Computed values

| Formula | Space group | Case | Method | Remark | Magnetic moment [μ_B/atom] | experiment |
|---|---|---|---|---|---|---|
| ruthenium aluminum germanide Ru4AlGe5 | Amm2 | - | DFT (r2SCAN) | - | 0.22 | - |
| zirconium vanadium sulfide ZrVS4 | Pc | (010) face, 18.1 Å thick film | BLYP | - | 0.17 | - |
| ThCr2Si2-type GdIr2Si2 | - | - | DFT (r2SCAN) | not the ground state | 1.43 | - |
| vanadium telluride VTe4 | P4/nbm | atomically thin sheet, 2-layer slab | rVV10 | - | 0.23 | - |
| Zr-Co-Al-Sn compound Zr3CoAl3Sn2 | P-62m | (10-10) face, 18.1 Å thick film | DFT (PBEsol) | - | 0.04 | - |
| molybdenum manganese iridium silicide MoMnIrSi | F-43m | (110) face, 6.3 Å thick film | DFT (PBEsol) | doubtful | 0.62 | - |
| Sc-Cr-Ga compound ScCr2Ga4 | I4/mmm | (101) face, 3.9 Å thick film | SOGGA | - | 0.00 | - |
| Ti-Co-Al compound TiCo2Al | - | thin (100)-oriented layer, ~9 Å thick, indexed on the ordered crystal's axes, outermost Al replaced by Mg | vdW-DF-C09 | doubtful: the cells may be in different spin or electronic states, so their differences needn't come from the stated change | 0.14 | - |
| hafnium vanadium tin sulfide HfV2SnS8 | Pm | atomically thin sheet, 2-layer slab | HSE06+D3(BJ) | - | 0.17 | - |
| Mn-Ag-Al compound MnAgAl2 | P4/mmm | - | WC | - | 0.56 | - |
| Mg-Mn-Zn compound MgMnZn6 | Amm2 | (010) face, 12.4 Å thick film | BEEF-vdW | - | 0.32 | - |
| manganese cobalt germanide Mn2Co3Ge | P-3m1 | (10-10) face, 10.4 Å thick film | hybrid DFT (HSE06) | - | 1.92 | - |
| Rh-Co-Pt compound RhCo2Pt | I-4m2 | (100) face, 3.7 Å thick film | hybrid DFT (HSE06) | - | 1.59 | - |
| HfFeIrGa | F-43m | (110) surface, 8.7 Å film | HSE03 | - | 0.60 | - |
| hafnium zirconium vanadium nitride HfZr3VN5 | I4mm | (110) face, 9.0 Å thick film | HSE12s | not the ground state | 0.25 | - |
| Fe-Co-Ni compound FeCo4Ni8 | C2/m | (110) face, 9.5 Å thick film | HISS | doubtful: the cells may be in different spin or electronic states, so their differences needn't come from the stated change | 1.38 | - |
| iridium manganese telluride Ir2MnTe6 | C2/m | (010) face, 7.9 Å thick film | DFT (PBEsol) | - | 0.27 | - |
| neptunium iron silicide NpFe2Si2 | I4/mmm | - | DFT (PBEsol) | - | 0.54 | - |
| U2SbN2(11-20) surface | P-3m1 | 7.6 Å thick film | DFT (PBEsol) | - | 0.58 | - |
| Mn4AuC2As(11-20) surface | P-6m2 | 7.4 Å thick film | DFT (r2SCAN) | - | 1.48 | - |
| YMn2Ga4 | I4/mmm | (101) surface, 8.0 Å film | hybrid DFT (HSE06) | - | 1.13 | - |
| Nb-Co-Zn compound Nb2Co3Zn2 | R-3m | (10-11) face, 10.7 Å thick film | DFT (r2SCAN) | - | 0.21 | - |
| WTi2S6 | P-31m | - | hybrid DFT (HSE06) | - | 0.22 | - |
| Fe-Co-Pt compound FeCo2Pt | I-4m2 | (100) face, 3.6 Å thick film | DFT (PBEsol) | - | 1.78 | - |
| Cs2RbCr3Se6 | Cm | - | r2SCAN+rVV10 | - | 0.75 | - |
| CmAs(001) surface | Fm-3m | 8.7 Å thick film | HISS | - | 3.50 | - |
| Co-Ni-Cu compound CoNi2Cu | I4/mmm | (100) face, 7.0 Å thick film | DFT (r2SCAN) | - | 0.80 | - |
| FeAsO4(100) surface | Pmn21 | 5.8 Å thick film | hybrid DFT (HSE06) | not the ground state | 0.83 | - |
| Pt-Ni compound Pt2Ni | I41/amd | (001) face, 5.7 Å thick film | DFT (PBEsol) | - | 0.55 | - |
| chromium palladium phosphide CrPdP | P-62m | (10-10) face, 16.4 Å thick film | HISS | - | 1.09 | - |
| Eu-Pt compound EuPt2 | Fd-3m | - | DFT (PBEsol) | - | 2.27 | net moment = 2.33 μB/atom (by magnetisation measurements, on a single crystal) |
| Ru4IrRhCo8 | Pm | - | DFT (PBEsol) | - | 0.81 | - |